Computed values

crystal  space group  measured  functional  formation energy per atom [eV per atom]
LaNi  Cmcm  formation enthalpy = -49.6 kJ/mol (CrB type)  vdW-DF2  -0.50
Sr-122  I4/mmm  -  r2SCAN+D3  -0.66
Ti3AlC2  P63/mmc  -  BLYP  -0.77
alpha-boron suboxide  -  -  vdW-DF-cx  -0.72
pyrochlore Y2Ti2O7  Fd-3m  formation enthalpy = -3874 kJ/mol (298 K)  BEEF-vdW  -3.36
NaS2Yb  R-3m  -  BLYP  -1.65
sillenite Bi12GeO20  -  -  DFT (PBEsol)  -1.31
NH6AsO4  I-42d  formation enthalpy = -251.47 kcal/mol (298 K)  r2SCANh  -0.94
BrCsI2Pb  Pnma  -  HSE06, corrected for spin-orbit coupling  -1.18
seligmannite (AsCuPbS3)  -  -  BLYP  -0.34
strontium gallate  P2_1/c  -  r2SCAN+D4  -2.49
lithium azide  C2/m  formation enthalpy = 10.79 kJ/mol, or 0.02797 eV/atom (thermochemical measurement)  r2SCAN+rVV10  -0.21